Simulation summary

rutile GeO₂ / B3LYP / calculated minimum direct band gap: 3.707 eV [lab value: band gap = 4.68 eV (rutile, 10 K, optical absorption)]
AgAuSn intermetallic (#139), [110] axis strained uniaxially by +3% / PBEsol / average transverse strain: -0.935 %
Pb4 Se1 Te5 Zn2 (#6) / PBE / minimum first-shell distance around Se: 2.932 Å / d_max from Se to its first coordination shell: 3.174 Å
NaLaSn₂O₆ (sodium lanthanum tin oxide) (#123), pressure: 12 GPa / PBE / incompressibility: 201 GPa
Ba2 Cl1 F2 I1 (#99) / PBEsol / atomic volume: 26.2 Å³ per atom
wurtzite SiGe / BLYP / calculated minimum direct band gap: 0.307 eV
Al1 F1 S2 Sr1 (#123) / GW (G0W0 from PBE) / calculated VBM–CBM gap: 1.83 eV
Al3 In5 N4 P4 (#156) / PET-OMAD-S+D3(BJ) (machine-learned potential) / E_form: -0.19 eV atom⁻¹
Al3 As1 P2 (#156), -0.8% isotropic strain within the (0001) plane / PBEsol (remark: without LO-TO splitting) / ω_max(Γ): 437 cm⁻¹
Ga3 In5 S2 Se6 (#156) / LDA / effective mass of electrons: 0.07 m_e
Ca₃AlNbO₇ (calcium aluminum niobium oxide) (#107) / SevenNet-l3i5 (machine-learned potential) / wavenumber of the lowest-lying optical phonon at the Brillouin zone centre (negative if imaginary): -47.51 cm⁻¹
Bi3AlO6 (Imm2) / r2SCAN+D3(BJ)-ATM / effective mass of electrons: 0.77 m_e
MgZn₃Se₄ (magnesium zinc selenide) (#156) / PBEsol / incompressibility: 60 GPa
S2 Se6 Sn3 Zr1 (#156) / LDA / hole effective mass (harmonic mean over directions): 0.499 m_e
Ge1 O8 Si2 Sn1 (#119) / PBEsol / wavenumber of the lowest-lying optical phonon at the Brillouin zone centre (negative if imaginary): -64.92 cm⁻¹ / mean electronic dielectric constant ε∞: 4.169 / isotropically averaged refractive index n(λ → ∞): 2.042
Li2NiW2O8 (P-1), +2% biaxial strain in the (010) plane / PET-OMat-S (machine-learned potential) / total energy per atom referenced to zero strain: 5.735 meV atom⁻¹ / average in-plane stress (σxx + σyy)/2 (tensile > 0): 4.129 GPa
InCu₃O₂ (indium copper oxide) (#166), pressure: 7.5 GPa / PBE / atomic volume: 14.9 Å³ per atom
TiO₂ (titanium oxide) (#154) / PBEsol / unit-cell edge length a: 5.713 Å / c lattice constant: 6.275 Å / ρ: 2.243 g/cm^3 / mean nearest-neighbour distance: 1.808 Å [lab value: TiO2 (phase not stated): density = 4170 kg/m³ (rhombic form)]
C1 Si1 (#15) / r²SCAN (remark: doubtful: the cells may differ in a second way, such as a distortion that only some of them made, so their differences needn't come from the stated change) / E_form: 0.60 eV atom⁻¹ [lab value: C1 Si1 (phase not stated): formation enthalpy = -65.3 kJ/mol (298 K)]
Pt₁₂ZnAl₃ intermetallic (#123) / PET-OMat-S (machine-learned potential) (remark: without LO-TO splitting) / ω_max(Γ): 251 cm⁻¹
CdCu₃O₄ (cadmium copper oxide) (#221) / PBEsol (remark: without LO-TO splitting) / ω_max(Γ): 590 cm⁻¹
diamond-cubic Ge (#227), pressure: 8 GPa / Tersoff (force field) / atomic volume: 20.7 Å³ per atom [lab value: Ge (Fd-3m) at ambient pressure: volume = 22.63 Å³/atom (diffraction)]
Mo4 S1 Se7 (#8), pressure: 2 GPa / GFN1-xTB (tight binding) / atomic volume: 19.2 Å³ per atom
Co4GeSi (P-6m2) / MACE-MPA-0 (machine-learned potential) / atomic volume: 11.3 Å³ per atom
cubic RbCaF₃ / LDA+U / ε(0): 20.4
CdCl2-type CoCl2 (R-3m), -1.6% uniaxial strain along [11-20] / vdW-DF-C09 / atomic volume: 18.3 Å³ per atom [lab value: unstrained CoCl2 (R-3m): volume = 21.09 Å³/atom (diffraction)]
zinc-blende InP / PBE / atomic volume: 26.6 Å³ per atom [lab value: volume = 25.27 Å³/atom (diffraction)]
Na₂PtCl₆ (sodium platinum chloride) (#225) / PET-MAD-S 1.6 (machine-learned potential) / atomic volume: 24.3 Å³ per atom
C5 Ge1 Si6 (#156) / r²SCAN (remark: doubtful: the average over energy may be far from the value at the Fermi level itself, and can even change the other way) / average DOS within approximately ±0.4 eV of the Fermi level: 0.132 states/eV per atom
MgIn2S4 (Fd-3m) / LDA / calculated minimum direct band gap: 1.648 eV
Sn2C (Imma) / PBEsol / atomic volume: 20.3 Å³ per atom
Cd6 S2 Se1 Te3 (#157) / SevenNet-0 (machine-learned potential) / isotropic shear modulus μ (Hill approximation): 9.73 GPa / polycrystalline Young's modulus (Hill): 26.88 GPa / C11: 49.29 GPa / C12: 32.23 GPa / C13: 28.66 GPa / C33: 60.64 GPa